DFT results

FeNi2LiAl2 (Pm); MACE-MPA-0 (machine-learned potential); average volume per atom: 12 Å3/atom
A15 Nb3Ga, substitutional Al impurity at the Ga site, 12.5% Al doping; LDA (VWN); electronic density of states near the Fermi level (within about 0.4 eV): 1.275 states/eV per atom
Pt2Se3S, sheet; PBE; heat of formation: -0.4 eV atom⁻¹
MgO (Fm-3m); HSE06@PBE; computed max. energy gap near EF: 6.635 eV; computed HOMO-LUMO gap: 6.635 eV [experiment: band gap = 7.6 eV]
ScInN2 (C2/m); r²SCAN; electron effective mass m*: 0.48 m₀
TiIrBr6 (C2/c); rev-vdW-DF2; largest local spin magnetic moment μ_spin: 0.841 μ_B
bcc Fe(111), t_film = 4.9 Å; PBE; computed E_gap: 0.0 eV [experiment: bulk Fe (Im-3m): band gap = 0 eV (a metal, no gap)]
GeSe2 (Fdd2), (010) surface, 9.8 Å film; PBEsol; mean NN distance: 2.389 Å; film thickness measured between the outermost atomic centers: 8.822 Å; shortest interatomic contact: 2.368 Å
ordered Ga0.5Al0.5P0.5As0.5 (R3m), neutral P interstitial, supercell size: 28 atoms; PBEsol (remark: doubtful: the moment doesn't fit the electron count, so bands are partly filled on this k-mesh); computed max. energy gap near EF: 0.429 eV; computed HOMO-LUMO gap: 0.000 eV
PtNi3Al4(110) (P4/mmm), t_film = 10.2 Å; PBEsol; γ_surf: 1.6 J/m^2
beta-Cu2HgI4(101) (I-42m), t_film = 16.2 Å; LDA; electron affinity (EA): 4.1 eV
Sb2SeTe2 (R-3m); HSEsol; computed minimum direct energy gap: 0.367 eV [experiment: Sb2SeTe2 (alloy, R-3m): band gap = 0.38 eV (4.2 K, infrared transmission)]
ordered SnS1.5Se0.5 (Pm), 2D sheet, 2-layer stack; PET-OMAD-S+D3(BJ) (machine-learned potential); cleaving energy: 0.6 J/m^2
WMoSi4 (P21/m), (010) surface, 9.0 Å film; PBEsol; electron work function: 4.4 eV
MgScGe2 (Amm2), (010) surface, 6.1 Å film; PBEsol; electronic density of states near the Fermi level (within about 0.2 eV): 0.753 states/eV per atom
Sn2GeSi (P-4m2), neutral Si-on-Ge antisite, 32-atom cell; HSEsol; computed max. energy gap near EF: 0.675 eV; computed HOMO-LUMO gap: 0.675 eV
ordered In0.25Ga0.5Al0.25P(010) (Cm), t_film = 3.9 Å; r²SCAN; mean NN distance: 2.310 Å; film thickness measured between the outermost atomic centers: 2.666 Å; shortest interatomic contact: 2.279 Å
PdAsSe(110) (P2_13), t_film = 4.3 Å; PBEsol; electron work function: 4.9 eV
ordered Mg0.5Cd0.5Se(11-20) (P3m1), t_film = 4.3 Å; PBEsol; γ_surf: 0.4 J/m^2
CoFe, (110) slab, roughly 12 Å in thickness, outermost Fe sites occupied by Mn; r²SCAN; electronic density of states at the Fermi level N(EF): 0.295 states/eV per atom; near-EF spin polarization: 9.22 %; largest local spin magnetic moment μ_spin: 3.708 μ_B
SnSi2Ge3(010) (Imm2), 18.2 Å thick hydrogen-passivated film; HSE06@PBE; computed E_gap: 1.0 eV
ordered In0.25Al0.75Sb (Pmm2); PBE; a: 4.482 Å; lattice parameter b: 8.955 Å; c lattice constant: 6.309 Å
diaspore (HAlO2) (Pnma); r²SCAN; computed minimum direct energy gap: 6.866 eV
1T-SnSe2, substitutional In impurity at the Sn site, 1 of 9 replaced; r2SCAN+D3(BJ) (remark: doubtful: it includes the strain energy of another functional's geometry); substitution energy: 0.4 eV
akimotoite (MgSiO3) (R-3), (0001) face, t_film = 18.3 Å; SevenNet-0 (machine-learned potential); γ_surf: 1.0 J/m^2
YCuZnP2 (P3m1), neutral P-site vacancy (next to 1 Cu and 3 Zn), 30-atom supercell, referenced to the pure elements; PBEsol; formation enthalpy: 2.6 eV
ordered PtS0.5SeTe0.5, substitutional Ga impurity at the Pt site (next to 3 Se and 3 Te) in a sheet, 1 of 8 replaced; PBE+D3(BJ); substitution energy: -0.1 eV
Cd2AsCl (P3m1); PBE; a: 4.506 Å; c lattice constant: 7.041 Å; ρ: 4.495 g/cm3; mean NN distance: 2.649 Å; shortest interatomic contact: 2.574 Å
In3GaTeSe3 (P3m1), S substituting for Te, 1 in 4; PBE+D3(BJ); computed HOMO-LUMO gap: 0.151 eV
ordered In0.75Ga0.25Se0.5S0.5 (P3m1); r2SCAN+D3(BJ); computed max. energy gap near EF: 0.857 eV; computed HOMO-LUMO gap: 0.857 eV
monoclinic AlGaO3(100), t_film = 17.7 Å; PBE; ionization potential (IP): 6.8 eV
Pb5S3Se2 (R-3m), (11-20) surface, 4.2 Å film; PBEsol; electron affinity (EA): 3.2 eV